DFT results

When orthorhombic CeNi₆Zn₆ in Immm is calculated with r²SCAN, the B_0 is 141 GPa.

We ran HSE on orthorhombic LiORb in Pnma and found that its calculated minimum direct band gap is 3.84 eV, its density ρ is 3.52 g/cm^3 and its E_compound − E_competing phases is -5 meV per atom.

We ran r²SCAN+rVV10 on ZnAlSbTe in Pmm2 and found that its shear modulus is 28 GPa and its modulus of elasticity in tension is 71 GPa.

We ran r²SCAN on monoclinic As₄Mn₃Rh in P2/m and found that its maximum on-site magnetic moment is 3.90 μ_B, its saturation magnetization is 0.99 T, its absolute value of the spin polarization at E_F is 43 % and its ferromagnetic stabilization energy relative to the lowest competing magnetic order is 16 meV per magnetic atom.

When the (310) surface of Bi2(SO3)2(SO4) in C2/c is calculated with r²SCAN, the surface energy γ is 0.27 J/m2.

When orthorhombic Br₄Li₂Mg in Cmmm is calculated with AFQMC on cohesion (with the RPA's size correction), the AFQMC cohesive energy is 3.29 eV atom⁻¹ and the ratio of the correlation contribution to the total cohesive energy is 27.8 %.

When orthorhombic MgO₃V in Cmcm is calculated with r²SCAN+U+rVV10, the shear modulus is 36 GPa and the modulus of elasticity in tension is 97 GPa.

We ran r²SCAN+DMFT on the frontier bands at 600 K, paramagnetic on monoclinic NaO₄V₂ in C2/c and found that its calculated paramagnetic-state energy gap from dynamical mean-field theory applied to the frontier bands is 0.0 eV and its persistent on-site moment m_loc with the frontier bands treated in DMFT is 1.3 μ_B.

We ran r²SCAN on hexagonal dicobalt phosphide in P6̄ and found that its maximum on-site magnetic moment is 1.22 μ_B, its saturation magnetization is 0.00 T and its absolute value of the spin polarization at E_F is 0.00 %.

We ran r²SCAN+U+rVV10 on LiV(PO4)(OH) in P-1 and found that its volume per atom is 9.6 Å3/atom.

We ran DD-RSH-CAM with spin-orbit coupling on tetragonal As₄BeSn₂Zn in I4̄ and found that its calculated DD-RSH-CAM minimum direct gap minus fundamental gap is 0.00 eV.

When monoclinic CaO₇Si₂Zr in C2 is calculated with r²SCAN, the shear modulus is 66 GPa and the modulus of elasticity in tension is 172 GPa.

When CuGeAsTe in Pmn21 is calculated with r²SCAN+rVV10, the magnetization M is 0.00 μB/atom.

When rhombohedral MgNi₄O₈ in R3̄m is calculated with r²SCANh, the calculated minimum direct band gap is 1.45 eV, the density ρ is 4.82 g/cm^3 and the E_compound − E_competing phases is 59 meV per atom.

When an orthorhombic cesium dihydrogen arsenate(111) slab in Fdd2 is calculated with r²SCAN+rVV10, the surface energy γ is 0.35 J/m2.

We ran r²SCAN on rhombohedral AgCd₂Li₆ in R3̄m and found that its ΔE_f is -0.18 eV atom⁻¹.

We ran r²SCAN on WRu3 in P-6m2 and found that its shear modulus is 144 GPa and its modulus of elasticity in tension is 377 GPa.

We ran r²SCAN on Heusler Co2MnSi in Fm-3m and found that its magnetization M is 1.25 μB/atom. In experiments on it, the saturation moment per atom is 1.25 μB (L2_1 Heusler).

We ran diffusion Monte Carlo on cohesion (with LDA's fixed nodes) on Rb3YF6 in I4/mmm and found that its DMC cohesive energy is 4.691 eV atom⁻¹.

When tetragonal AlKTe₂ in I4/mcm is calculated with r²SCAN+rVV10, the ΔE_f is -0.95 eV atom⁻¹.

We ran r²SCAN on PrVO3 in Pnma and found that its volume per atom is 11.9 Å3/atom. Measurements on PrVO3 (Pm-3m) find a volume of 11.77 Å³/atom (diffraction).

We ran optB86b-vdW on rhombohedral platinum sesquisulfide in R3̄m and found that its magnetization M is 0.00 μB/atom.

When the (105) surface of HfCo2B2 in I4/mmm (no spin) is calculated with r²SCAN, the workfunction is 4.26 eV.

We ran PBEsol+DMFT at 600 K with a fixed double counting, paramagnetic on gamma-titanium aluminide and found that its PM-state E_gap (DMFT) is 0.0 eV, its mass enhancement m*/m from DFT+DMFT is 1.32, its Sommerfeld coefficient γ per formula unit from DMFT is 6.0 mJ/(mol K²), its instantaneous on-site magnetic moment m_inst (DMFT) is 1.664 μ_B and its DMFT local moment m_loc on long timescales is 0.32 μ_B. In the lab, TiAl (phase not stated) shows a band gap of 0 eV (metallic, no gap).

When a hexagonal InNi₅(112̄1) slab in P6/mmm is calculated with r²SCAN, the workfunction is 4.60 eV.

We ran r²SCAN on hexagonal MnS₈Ta₄ in P6₃/mmc and found that its shear modulus is 51 GPa and its modulus of elasticity in tension is 125 GPa.

When Li7TaO6 in R3 is calculated with the RPA on the volume (on r²SCAN's orbitals), the RPA equilibrium volume is 9.12 Å3/atom.

We ran HSE06 fit to orders on Mn2In2O7 in Fd-3m (transition: Curie) and found that its MFA Curie temperature from a fit to magnetic orderings calculated with HSE06 is 179 K, its paramagnetic Curie temperature θ_p by energy-mapping analysis with HSE06 is 179 K, its HSE06 spin-wave bandwidth from exchange constants fitted to magnetic orderings is 41 meV and its spin-wave stiffness D from HSE06 energy mapping is 64 meV Å². As measured, it has a Curie-Weiss temperature of 155 K.

We ran r²SCAN+U on triclinic Fe₂Li₂O₁₁Si₄ in P1̄ and found that its ΔE_f is -2.68 eV atom⁻¹.

When rhombohedral Bi₃O₆Sc in R3̄ is calculated with HSE, the calculated minimum direct band gap is 3.62 eV.

We ran r²SCAN on rhombohedral Ga₄Ni₃Sr₃ in R3m and found that its B_0 is 65 GPa.

We ran r²SCAN on cubic NO₃Ti₄ in Pm3̄m and found that its magnetization M is 0.03 μB/atom.